Computed values

1. wurtzite GaP (P63mc): r²SCAN+D3(BJ) VRH shear modulus G 55.81 GPa, E_Hill 139.6 GPa, elastic modulus C11 174.7 GPa, elastic modulus C12 60.69 GPa, elastic modulus C13 40.93 GPa; vs expt.: GaP (F-43m): Young's modulus = 140 GPa; GaP (zincblende, F-43m): shear modulus = 58 GPa (isotropic polycrystal average)
2. Hf1 Nb2 Si4 Ti1 (Pm, #6): PET-OMat-S (machine-learned potential) VRH shear modulus G 105.0 GPa, E_Hill 260.4 GPa, Poisson's ratio (Hill) 0.240, polycrystalline P-wave velocity 6.664 km/s, polycrystalline transverse sound velocity 3.896 km/s, Debye temperature (elastic) 513.2 K
3. rock-salt SnS (Fm-3m): DFT-LDA VRH shear modulus G 35.83 GPa, E_Hill 91.04 GPa, elastic modulus C11 168.0 GPa, elastic modulus C12 15.08 GPa, elastic modulus C44 20.39 GPa, Poisson's ratio (Hill) 0.270; vs expt.: SnS (Pnma): shear modulus = 23.1 GPa (at room temperature, from the speeds of sound, on a sintered polycrystal), Young's modulus = 39.6 GPa (ultrasonic pulse echo), Poisson's ratio = 0.251 (polycrystal, 97% dense, ultrasonic longitudinal and transverse speeds)
4. perovskite-type Sc3BIn: PET-OMAD-S (machine-learned potential) VRH shear modulus G 47.11 GPa, E_Hill 116.9 GPa, elastic modulus C11 156.9 GPa, elastic modulus C12 34.23 GPa, elastic modulus C44 39.45 GPa, Poisson's ratio (Hill) 0.241
5. B2 Co1 Hf1 (I-4m2, #119): SevenNet-l3i5 (machine-learned potential) (remark: doubtful: it relaxed to a cell whose proportions differ from the given one's by over 8%) VRH shear modulus G 91.08 GPa, E_Hill 242.9 GPa, elastic modulus C11 395.2 GPa, elastic modulus C12 155.0 GPa, elastic modulus C13 182.0 GPa, elastic modulus C33 356.1 GPa
6. ordered SnS1.75Se0.25 (P3m1, #156): SevenNet-l3i5+D3(BJ) (machine-learned potential) VRH shear modulus G 17.63 GPa, E_Hill 44.85 GPa, elastic modulus C11 108.7 GPa, elastic modulus C12 39.92 GPa, elastic modulus C13 11.13 GPa, elastic modulus C33 28.08 GPa
7. As1 B2 N1 (P-4m2, #115): GFN1-xTB (tight binding) VRH shear modulus G 168.1 GPa, E_Hill 401.5 GPa, elastic modulus C11 479.3 GPa, elastic modulus C12 45.33 GPa, elastic modulus C13 129.2 GPa
8. MnCoPtNi (Pmm2): PET-OMat-S (machine-learned potential) VRH shear modulus G 74.61 GPa, E_Hill 187.5 GPa, Poisson's ratio (Hill) 0.257, polycrystalline P-wave velocity 4.351 km/s, polycrystalline transverse sound velocity 2.490 km/s, Debye temperature (elastic) 353.2 K